formula	space group	measured	functional	result
Cs2SnBrCl3	I4mm	-	DFT-HSE06	computed minimum vertical gap between the valence and conduction bands 1.98 eV; computed band gap including spin-orbit coupling 1.80 eV; computed minimum direct band gap with spin-orbit coupling 1.80 eV
orthorhombic lead hafnium oxide	Pbam, No. 55	band gap 3.4 eV (perovskite, optical measurement)	DFT-HSE06	computed minimum vertical gap between the valence and conduction bands 3.82 eV; computed band gap including spin-orbit coupling 3.52 eV; computed minimum direct band gap with spin-orbit coupling 3.52 eV
In2Se3 (diindium triselenide)	Imm2, No. 44	In2Se3 (phase not stated): smallest direct gap 1.42 eV (direct), band gap 1.3 eV	GW (G₀W₀@r2SCAN)	computed minimum vertical gap between the valence and conduction bands 1.46 eV; renormalisation factor Z at the valence-band maximum 0.74; Z factor at the conduction band edge 0.78; computed band gap including spin-orbit coupling 1.41 eV; computed minimum direct band gap with spin-orbit coupling 1.44 eV
K2CaCu2Cl6	C2/m, No. 12	-	DFT-HSE06	computed minimum vertical gap between the valence and conduction bands 4.23 eV; computed band gap including spin-orbit coupling 4.14 eV
RbTlHg2F8	P2/m, No. 10	-	DFT-HSE06	computed minimum vertical gap between the valence and conduction bands 4.12 eV; computed band gap including spin-orbit coupling 3.49 eV; computed minimum direct band gap with spin-orbit coupling 4.02 eV
Nb2AsS10	P21212	-	DFT-HSE06	computed minimum vertical gap between the valence and conduction bands 1.89 eV; computed band gap including spin-orbit coupling 1.81 eV
CsPO2Cl2	Pnma	-	DFT-HSE06	computed minimum vertical gap between the valence and conduction bands 6.36 eV; computed band gap including spin-orbit coupling 6.33 eV
W2(HPO4)3(PO4)	P1, No. 1	-	DFT-HSE06	computed minimum vertical gap between the valence and conduction bands 1.32 eV